First-principles data

NiBrI (R3m) | PBE+D3(BJ) | unit-cell parameter a: 3.784 Å | cell length c: 18.30 Å
TiWZr2Se8 (P2/m) | rev-vdW-DF2 | calculated VBM–CBM gap: 0.00 eV
Ga2Cu, (110) film, about 10 Å thick, with Co for the outermost Ga | DFT-PBEsol | DOS near EF (about ±0.2 eV): 0.906 states/eV per atom | near-EF spin polarization: -52.55 % | largest atomic spin magnetic moment: 1.588 Bohr magnetons
lanthanum lutetium oxide (010) (P21/m), 7.5 Å film | DFT-PBEsol (remark: doubtful: the cells may differ in a second way, such as a distortion that only some of them made, so their differences needn't come from the stated change) | ionization potential (IP): 4.25 eV
K2ZrF6 (C2/c) | DFT-PBE | atomic volume: 15.3 A^3/atom; vs observed: volume 14.49 Å³/atom (295 K, diffraction)
CdSnSeTe (R3m), neutral Sn-on-Te antisite, 28-atom cell | DFT-PBE | DOS near EF (about ±0.4 eV): 0.247 states/eV per atom
GeBiSbTe4 (R3m), 2D sheet, 2 layers | r²SCAN+rVV10 (remark: doubtful) | conduction band minimum below the vacuum level: 4.26 eV
tin(IV) oxide (0001) (P3221), 8.5 Å film | PET-OMat-S+D3(BJ) (machine-learned potential) | surface formation energy: 0.78 J/m²
ZnCd3Se2Te2 (Cmm2) | PET-MAD-S 1.6 (machine-learned potential) | enthalpy of formation: -0.67 eV per atom
Zn2SnGeO6 (R3), Si substituting for Ge, 1 in 4 | DFT-PBE | unit-cell parameter a: 5.199 Å | cell length c: 13.69 Å | ⟨dNN⟩ (dopant site, 6-fold coordination): 1.850 Å | relative change in volume per atom: -1.442 %
Sb4SeS5 (Cm), 2D sheet, 3 layers | PBE+D3 | cleavage energy Ecl: 0.35 J/m²
Ga4PAs2Sb (010) (Cm), 4.1 Å film | DFT (r2SCAN) | conduction band minimum below the vacuum level: 3.72 eV